| Compound | Symmetry | System | Functional | Remark | Computed lowest direct band-gap energy E_dir [eV] | measured |
|---|---|---|---|---|---|---|
| In2SeS | P3m1 | sheet, 4L | PBE+D3(BJ) | - | 0.755 | - |
| ZrTiO4 (zirconium titanate) | I-4m2 | (1 0 0) face, 3.9 Å slab | DFT-HSE06 | - | 5.477 | bulk ZrTiO4 (alloy, Pbcn): band gap = 3.65 eV (diffuse reflectance at room temperature) |
| Li2GeWO6 | R-3 | (11-20) face, 10.1 Å slab | revPBE | - | 2.132 | - |
| AuPS4 | I-4 | (100) surface, 9.8 Å film | HSEsol | - | 1.661 | - |
| SnGeSeTe | R3m | (11-20) face, 6.4 Å slab | vdW-DF-C09 | - | 0.955 | - |
| Pb4SnSe5 | I4/mmm | - | vdW-DF-cx | doubtful: the gap is so narrow that the bands may be crossed or inverted | 0.036 | - |
| thortveitite-type In2Ge2O7 | C2/m | (110) surface, 5.2 Å film | DFT-PBEsol | - | 1.840 | bulk In2Ge2O7 (C2/m): band gap = 4.43 eV |
| CsRbI2 | R-3m | (11-20) face, 10.8 Å slab | HSE06@PBE | - | 4.325 | - |
| Ge3SSeTe | Cm | (0 1 0) face, 10.0 Å slab | MS2 | - | 0.771 | - |
| chalcopyrite AIS | - | (1 1 0) face, 4.1 Å slab | HSE06@PBE | - | 3.049 | bulk AgInS2 (chalcopyrite, I-42d): band gap = 1.9 eV (direct, at unspecified low temperature, electroreflectance) |
| skippenite (Bi2Se2Te) | R-3m | sheet, 2 layers | PBE+D3(BJ) | - | 0.728 | bulk Bi2Se2Te (alloy, R-3m): band gap = 0.25 eV (ARPES at 10-80 K) |
| HInO2 | Pmn21 | - | PW91 | - | 1.911 | optical gap = 3.7 eV (at an unstated temperature, by diffuse reflectance, on a powder) |
| LiP5 | Pna21 | (100) surface, 10.5 Å film | HSE06@PBE | - | 1.390 | - |
| InB2N3 | R-3c | sheet, 3L | HSE06@PBE | - | 3.224 | - |
| Ti2SnGeO8 | Immm | - | DFT-PBEsol | - | 1.539 | - |
| In2NP | P3m1 | (11-20) surface, 5.8 Å film | DFT-HSE06 | - | 1.469 | - |